DFT results

Calculations on rhombohedral perovskite CsGeBr3 with PBEsol yield an average volume per atom of 33.6 Å³/atom.
With BLYP, we obtain for CeB6 in Pm-3m an average volume per atom of 10.2 Å³/atom. In experiments on CeB6 (Pm-3m), the volume is 10.14 Å³/atom (298 K, diffraction).
Calculations on cubic GaV4Se8 with r²SCAN+rVV10 yield an average volume per atom of 20.1 Å³/atom. Experiment gives GaV4Se8 (F-43m) a volume of 20.02 Å³/atom (diffraction).
With revPBE, we obtain for L21-Ni2TiAl an average volume per atom of 13.1 Å³/atom.
Calculations on Ba2GaSe4 in P21/c with rev-vdW-DF2 yield an average volume per atom of 30.4 Å³/atom.
With revPBE+D3, we obtain for Sn4As3 in R-3m an average volume per atom of 24.3 Å³/atom. Experiment gives it a volume of 24.76 Å³/atom (diffraction).
Calculations on Heusler Rh2MnSn with r²SCANh yield an average volume per atom of 15.2 Å³/atom. In the lab, it shows a volume of 15.27 Å³/atom (diffraction).
With PBEsol, we obtain for half-Heusler YNiSb an average volume per atom of 20.5 Å³/atom. As measured, YNiSb (F-43m) has a volume of 20.96 Å³/atom (diffraction).
Calculations on RbBa2P5O15 in Pc with optB88-vdW yield an average volume per atom of 15.1 Å³/atom. In the lab, it shows a volume of 14.94 Å³/atom (173 K, diffraction).
Calculations on Heusler Ni2TiGa with RPBE yield an average volume per atom of 13.1 Å³/atom. In the lab, it shows a volume of 12.71 Å³/atom (diffraction).
With r²SCAN0, we obtain for CuF in F-43m an average volume per atom of 13.8 Å³/atom.
Calculations on PbVO3Cl in Pnma with PBE+D3 yield an average volume per atom of 16.1 Å³/atom.
Calculations on L12 LuPt3 with PET-OMat (a learned potential that was trained on PBE), at its own relaxed structure and not DFT's yield an average volume per atom of 16.9 Å³/atom. Experiment gives LuPt3 (Pm-3m) a volume of 16.33 Å³/atom (diffraction).
Calculations on Re2Al in I4/mmm with PBEsol yield an average volume per atom of 14.1 Å³/atom.
With PBEsol, we obtain for Ta5Ge3 in I4/mcm an average volume per atom of 16.3 Å³/atom.
Calculations on rock-salt CaS with PBE yield an average volume per atom of 23.3 Å³/atom. In the lab, CaS (Fm-3m) shows a volume of 23.03 Å³/atom (diffraction).
With HSE06, we obtain for BaSrTi2O6 in Fm-3m an average volume per atom of 12.2 Å³/atom.
Calculations on LaCuOSe in P4/nmm with RPBE yield an average volume per atom of 19.0 Å³/atom. Experimentally, it has a volume of 18.19 Å³/atom (diffraction).
Calculations on FeSi-type OsSi in P213 with PBE yield an average volume per atom of 13.7 Å³/atom. As measured, it has a volume of 13.22 Å³/atom (diffraction).
With r²SCAN+rVV10, we obtain for NaBaP3O9 in P212121 an average volume per atom of 13.7 Å³/atom. As measured, NaBaP3O9 (P212121) has a volume of 14.02 Å³/atom (diffraction).
With vdW-DF-cx, we obtain for Tm2CdS4 in Fd-3m an average volume per atom of 24.1 Å³/atom.
With vdW-DF2, we obtain for Heusler Ru2TiSn in Fm-3m an average volume per atom of 16.7 Å³/atom.
With r2SCAN, we obtain for Sr2Co2O5 in Ima2 an average volume per atom of 13.3 Å³/atom. As measured, Sr2Co2O5 (Ima2) has a volume of 13.36 Å³/atom (diffraction).
With optB86b-vdW, we obtain for Nd2Zr2O7 in Fd-3m an average volume per atom of 13.9 Å³/atom. In experiments on it, the volume is 13.86 Å³/atom (diffraction).
With revPBE+D3, we obtain for CaMg2 in P63/mmc an average volume per atom of 26.6 Å³/atom. In experiments on it, the volume is 28.74 Å³/atom (293 K, diffraction).
With PBE, we obtain for Ba3Ta2Se9 in P21/c an average volume per atom of 29.8 Å³/atom. In experiments on Ba3Ta2Se9 (P21/c), the volume is 28.37 Å³/atom (273 K, diffraction).
With PBE0, we obtain for NaVSi2O6 in C2/c an average volume per atom of 10.7 Å³/atom. In experiments on it, the volume is 10.67 Å³/atom (296 K, diffraction).
Calculations on K2AgIn3Se6 in C2/c with PBE+D3 yield an average volume per atom of 29.9 Å³/atom. In the lab, it shows a volume of 29.69 Å³/atom (293 K, diffraction).
Calculations on OsO4 in C2/c with r2SCAN yield an average volume per atom of 16.1 Å³/atom. Experiment gives OsO4 (C2) a volume of 16.43 Å³/atom (diffraction).
Calculations on BaLa2ZnO5 in I4/mcm with r²SCAN+D4 yield an average volume per atom of 15.2 Å³/atom. When it is measured, the volume is 15.37 Å³/atom (diffraction).
With LDA, we obtain for rhombohedral B4C in R-3m an average volume per atom of 7.2 Å³/atom.
With r2SCAN, we obtain for NaB3O5 in P21/c an average volume per atom of 11.0 Å³/atom. Experimentally, it has a volume of 11.12 Å³/atom (diffraction).